Simulation summary

Within rVV10, Ba2ZnWO6 (barium zinc tungstate) (space group Fm-3m) is found to have a formation energy per atom of -2.67 eV atom⁻¹.

α-titanium(III) oxide was studied in DFT-r2SCAN, where its formation energy per atom equals -3.16 eV atom⁻¹. Measurements on it find a formation enthalpy of -1518 kJ/mol (298 K).

Within optB86b-vdW, D03 Fe3Ga (space group Fm-3m) is found to have a B_0 of 187 GPa.

Within PBEsol-1/2, monoclinic tungsten trioxide (space group P21/c) (r2SCAN-optimized structure) is found to have a calculated band gap of 3.28 eV. Experiment gives WO3 (P21/c) a band gap of 2.7 eV (n-type).

Within revPBE+D3, As1 K3 S11 Ta2 (space group Cc) is found to have an atomic volume of 23.4 Å^3/atom. In the lab, As1 K3 S11 Ta2 (Cc) shows a volume of 24.22 Å³/atom (100 K, diffraction).

Within r2SCANh, beryl (Be3Al2Si6O18) is found to have a B_0 of 190 GPa. When it is measured, the bulk modulus is 176 GPa (beryl, single crystal, 298 K, adiabatic).

Within DFT (LDA), cubic BaTiO3 (space group Pm-3m) is found to have a cell length a of 3.935 Å. Experiment gives BaTiO3 (Pm-3m) a = 3.98 Å (E2_1 (perovskite type), listed as cubic, diffraction).

Within PET-MAD, Reuss's bound at 300 K, on a structure that the potential relaxed and DFT didn't, zinc-blende ZnS (space group F-43m) is found to have a B_0 of 73 GPa. Experiment gives it a bulk modulus of 76.6 GPa (β).

Within rVV10, CsSbSe2 (space group P21/c) is found to have a cell length a of 7.716 Å, a b lattice parameter of 10.164 Å, a c-axis lattice parameter of 7.576 Å and a beta of 102.21 deg.

orthorhombic lithium thiogallate was studied in PBE0, where its calculated minimum direct band gap equals 4.94 eV. Measurements on it find a band gap of 4.15 eV (orthorhombic Pna21, single crystal, optical absorption).

Within r2SCANh, bromargyrite (silver bromide) is found to have a B_0 of 44 GPa. Experimentally, it has a bulk modulus of 40.6 GPa (rock salt, 298 K, adiabatic, ultrasonic pulse).

Within r2SCAN+D4, FeSi-type cobalt monosilicide is found to have a formation energy per atom of -0.53 eV atom⁻¹. Experimentally, it has a formation enthalpy of -100.4 kJ/mol (298 K).

sulvanite Cu3VS4 (space group P-43m) was studied in vdW-DF-cx, where its formation energy per atom equals -0.61 eV atom⁻¹.

alpha-sodium metavanadate was studied in DFT-r2SCAN, where its atomic volume equals 14.0 Å^3/atom. Measurements on NaVO3 (Cc) find a volume of 13.74 Å³/atom (diffraction).

Within DFT (LDA), monoclinic B2S3 (space group P21/c) is found to have a calculated minimum direct band gap of 2.05 eV.

claudetite (As2O3) (space group P21/c) (on the r2SCAN+rVV10 structure) was studied in r2SCAN0, where its calculated minimum direct band gap equals 6.22 eV. Experiment gives it a band gap of 4.0 eV (monoclinic).